Benchmark for Lu(CH3ON)2(HCO2)3 (C2)

Volume. Calculations give 9.58 Å³/atom with r2SCAN meta-GGA. Experiment gives 9.54 Å³/atom (293 K, diffraction).